Relaxed structures from a DFT study of Bi on Sb's site in AlSb (F-43m)

They can include metastable forms and reference structures, such as a clean host or a free molecule. Learned potentials proposed many of the starting structures, and made any amorphous part.

A periodic cell (Al27BiSb26), relaxed in r2SCAN+rVV10:
54
Lattice="9.2372 0 -9.2372 0 9.2372 -9.2372 9.2372 9.2372 0" pbc="T T T"
Bi 10.78 10.777 -16.935
Sb 13.866 13.866 -16.932
Sb 16.931 16.932 -16.932
Sb 10.783 13.865 -13.853
Sb 16.936 13.859 -13.856
Sb 13.857 16.939 -13.856
Sb 10.775 7.696 -13.847
Sb 7.69 10.782 -13.85
Sb 13.865 10.784 -13.849
Al 6.159 6.159 -12.317
Al 9.237 9.242 -12.315
Al 12.317 12.317 -12.315
Al 9.242 15.394 -12.318
Sb 10.775 4.63 -10.786
Sb 7.696 7.703 -10.778
Sb 13.859 7.703 -10.777
Sb 4.625 10.78 -10.786
Sb 10.778 10.78 -10.777
Sb 16.931 10.783 -10.784
Sb 7.698 13.862 -10.778
Sb 13.857 13.859 -10.777
Sb 10.781 16.929 -10.784
Al 6.158 3.079 -9.237
Al 3.08 6.156 -9.235
Al 9.24 6.165 -9.24
Al 6.158 9.241 -9.237
Al 12.319 9.24 -9.238
Al 9.237 12.318 -9.239
Sb 7.694 4.631 -7.705
Sb 4.627 7.693 -7.699
Sb 10.779 7.702 -7.699
Sb 7.7 10.78 -7.699
Sb 13.856 10.782 -7.697
Sb 10.777 13.856 -7.698
Al 6.158 0.003 -6.159
Al 3.079 3.08 -6.156
Al 0.004 6.157 -6.158
Al 6.162 6.157 -6.159
Al 12.319 6.162 -6.16
Al 9.237 9.236 -6.16
Al 6.163 12.316 -6.16
Al 9.211 3.111 -6.132
Al 3.113 9.209 -6.125
Sb 4.62 4.623 -4.619
Sb 7.7 7.698 -4.619
Sb 10.776 10.777 -4.621
Al 3.079 0.001 -3.08
Al 0.003 3.079 -3.082
Al 6.159 3.081 -3.078
Al 3.082 6.162 -3.079
Al 6.162 9.238 -3.08
Al 3.108 3.113 -0.027
Al 6.16 6.16 0.001
Al 9.209 9.207 -0.032

A periodic cell (Al64BiSb63), relaxed in r2SCAN+rVV10:
128
Lattice="-12.3163 0 12.3163 0 12.3163 12.3163 -12.3163 12.3163 0" pbc="T T T"
Al -3.078 3.076 0.003
Al -6.156 6.154 0.002
Al -3.082 0.002 3.081
Al -6.156 3.079 3.086
Al -0.029 3.114 3.108
Al -9.237 6.152 3.083
Al -12.317 9.232 3.085
Al -6.159 9.235 3.081
Al -9.209 12.285 3.113
Sb -4.618 4.627 4.62
Sb -7.702 7.698 4.622
Sb -10.784 10.772 4.631
Sb -13.864 13.86 4.624
Al -9.233 3.078 6.16
Al -3.085 3.082 6.162
Al -12.315 6.155 6.162
Al -6.157 6.165 6.16
Al -9.239 9.239 6.164
Al -18.479 12.312 6.166
Al -12.322 12.321 6.161
Al -9.24 15.393 6.16
Sb -7.698 4.626 7.696
Sb -10.78 7.702 7.698
Sb -4.614 7.706 7.697
Sb -13.864 10.781 7.697
Sb -7.694 10.78 7.699
Sb -16.943 13.862 7.698
Sb -10.781 13.858 7.7
Sb -13.858 16.943 7.696
Al -12.311 3.075 9.238
Al -6.16 3.085 9.237
Al -9.238 6.168 9.234
Al -3.077 6.164 9.239
Al -12.324 9.241 9.233
Al -6.151 9.247 9.24
Al -15.407 12.317 9.235
Al -9.236 12.319 9.236
Al -12.321 15.399 9.236
Al -9.233 18.469 9.233
Al -12.312 21.548 9.236
Sb -10.78 4.631 10.766
Sb -13.862 7.701 10.772
Sb -7.693 7.705 10.773
Sb -16.944 10.778 10.776
Sb -10.781 10.78 10.769
Sb -4.606 10.784 10.779
Sb -20.012 13.857 10.77
Sb -13.86 13.853 10.77
Sb -7.701 13.862 10.776
Sb -16.932 16.941 10.775
Sb -10.774 16.932 10.775
Sb -13.851 20.011 10.781
Al -9.21 3.115 12.287
Al -12.319 6.164 12.312
Al -6.154 6.165 12.317
Al -15.402 9.239 12.311
Al -9.236 9.245 12.31
Al -18.482 12.318 12.317
Al -12.32 12.317 12.311
Al -6.157 12.321 12.311
Al -0.029 12.283 12.289
Al -15.396 15.394 12.313
Al -9.238 15.396 12.318
Al -12.315 18.468 12.319
Al -15.395 21.55 12.32
Al -9.241 21.546 12.322
Sb -10.772 7.7 13.848
Sb -13.856 10.774 13.848
Sb -13.864 4.63 13.852
Sb -16.938 7.701 13.854
Sb -20.011 10.768 13.855
Sb -7.695 10.784 13.852
Sb -10.776 13.85 13.85
Bi -23.091 13.855 13.857
Sb -16.934 13.853 13.851
Sb -4.621 13.857 13.858
Sb -20.003 16.944 13.858
Sb -13.857 16.928 13.858
Sb -7.694 16.93 13.858
Sb -16.933 20.015 13.86
Sb -10.779 20.007 13.862
Sb -13.863 23.084 13.864
Al -15.399 6.166 15.391
Al -9.236 6.162 15.393
Al -12.312 9.238 15.387
Al -6.154 9.245 15.396
Al -15.395 12.313 15.39
Al -9.236 12.317 15.394
Al -18.471 15.392 15.393
Al -12.314 15.389 15.394
Al -15.393 18.473 15.398
Sb -13.852 7.702 16.929
Sb -16.931 10.776 16.934
Sb -10.77 10.771 16.93
Sb -13.851 13.845 16.93
Sb -20.005 13.858 16.943
Sb -7.696 13.851 16.937
Sb -23.089 16.946 16.943
Sb -16.929 16.926 16.933
Sb -10.778 16.928 16.938
Sb -20.005 20.012 16.93
Sb -13.858 20.01 16.944
Sb -16.933 23.096 16.944
Al -12.315 6.165 18.476
Al -15.389 9.24 18.471
Al -18.469 12.318 18.476
Al -12.31 12.31 18.471
Al -15.388 15.389 18.472
Al -18.472 18.466 18.47
Al -21.549 21.547 18.471
Al -15.401 21.548 18.482
Sb -13.849 10.773 20.012
Sb -16.933 13.857 20.012
Sb -10.775 13.853 20.011
Sb -20.01 16.929 20.011
Sb -13.852 16.928 20.015
Sb -23.089 20.013 20.014
Sb -16.943 20.005 20.018
Sb -20.017 23.084 20.018
Al -15.392 12.319 21.545
Al -9.238 12.315 21.553
Al -18.471 15.395 21.554
Al -15.395 18.47 21.552
Al -18.48 21.546 21.559
Sb -13.861 13.856 23.087
Sb -16.931 16.931 23.095
Sb -20.018 20.004 23.098
Sb -23.088 23.083 23.088

A periodic cell (Al27BiSb26), relaxed in HSE06:
54
Lattice="9.2372 0 -9.2372 0 9.2372 -9.2372 9.2372 9.2372 0" pbc="T T T"
Bi 10.78 10.777 -16.935
Sb 13.866 13.866 -16.932
Sb 16.931 16.932 -16.932
Sb 10.783 13.865 -13.853
Sb 16.936 13.859 -13.856
Sb 13.857 16.939 -13.856
Sb 10.775 7.696 -13.847
Sb 7.69 10.782 -13.85
Sb 13.865 10.784 -13.849
Al 6.159 6.159 -12.317
Al 9.237 9.242 -12.315
Al 12.317 12.317 -12.315
Al 9.242 15.394 -12.318
Sb 10.775 4.63 -10.786
Sb 7.696 7.703 -10.778
Sb 13.859 7.703 -10.777
Sb 4.625 10.78 -10.786
Sb 10.778 10.78 -10.777
Sb 16.931 10.783 -10.784
Sb 7.698 13.862 -10.778
Sb 13.857 13.859 -10.777
Sb 10.781 16.929 -10.784
Al 6.158 3.079 -9.237
Al 3.08 6.156 -9.235
Al 9.24 6.165 -9.24
Al 6.158 9.241 -9.237
Al 12.319 9.24 -9.238
Al 9.237 12.318 -9.239
Sb 7.694 4.631 -7.705
Sb 4.627 7.693 -7.699
Sb 10.779 7.702 -7.699
Sb 7.7 10.78 -7.699
Sb 13.856 10.782 -7.697
Sb 10.777 13.856 -7.698
Al 6.158 0.003 -6.159
Al 3.079 3.08 -6.156
Al 0.004 6.157 -6.158
Al 6.162 6.157 -6.159
Al 12.319 6.162 -6.16
Al 9.237 9.236 -6.16
Al 6.163 12.316 -6.16
Al 9.211 3.111 -6.132
Al 3.113 9.209 -6.125
Sb 4.62 4.623 -4.619
Sb 7.7 7.698 -4.619
Sb 10.776 10.777 -4.621
Al 3.079 0.001 -3.08
Al 0.003 3.079 -3.082
Al 6.159 3.081 -3.078
Al 3.082 6.162 -3.079
Al 6.162 9.238 -3.08
Al 3.108 3.113 -0.027
Al 6.16 6.16 0.001
Al 9.209 9.207 -0.032

A periodic cell (Al27BiSb26), relaxed in DD-RSH-CAM:
54
Lattice="9.2372 0 -9.2372 0 9.2372 -9.2372 9.2372 9.2372 0" pbc="T T T"
Bi 10.78 10.777 -16.935
Sb 13.866 13.866 -16.932
Sb 16.931 16.932 -16.932
Sb 10.783 13.865 -13.853
Sb 16.936 13.859 -13.856
Sb 13.857 16.939 -13.856
Sb 10.775 7.696 -13.847
Sb 7.69 10.782 -13.85
Sb 13.865 10.784 -13.849
Al 6.159 6.159 -12.317
Al 9.237 9.242 -12.315
Al 12.317 12.317 -12.315
Al 9.242 15.394 -12.318
Sb 10.775 4.63 -10.786
Sb 7.696 7.703 -10.778
Sb 13.859 7.703 -10.777
Sb 4.625 10.78 -10.786
Sb 10.778 10.78 -10.777
Sb 16.931 10.783 -10.784
Sb 7.698 13.862 -10.778
Sb 13.857 13.859 -10.777
Sb 10.781 16.929 -10.784
Al 6.158 3.079 -9.237
Al 3.08 6.156 -9.235
Al 9.24 6.165 -9.24
Al 6.158 9.241 -9.237
Al 12.319 9.24 -9.238
Al 9.237 12.318 -9.239
Sb 7.694 4.631 -7.705
Sb 4.627 7.693 -7.699
Sb 10.779 7.702 -7.699
Sb 7.7 10.78 -7.699
Sb 13.856 10.782 -7.697
Sb 10.777 13.856 -7.698
Al 6.158 0.003 -6.159
Al 3.079 3.08 -6.156
Al 0.004 6.157 -6.158
Al 6.162 6.157 -6.159
Al 12.319 6.162 -6.16
Al 9.237 9.236 -6.16
Al 6.163 12.316 -6.16
Al 9.211 3.111 -6.132
Al 3.113 9.209 -6.125
Sb 4.62 4.623 -4.619
Sb 7.7 7.698 -4.619
Sb 10.776 10.777 -4.621
Al 3.079 0.001 -3.08
Al 0.003 3.079 -3.082
Al 6.159 3.081 -3.078
Al 3.082 6.162 -3.079
Al 6.162 9.238 -3.08
Al 3.108 3.113 -0.027
Al 6.16 6.16 0.001
Al 9.209 9.207 -0.032
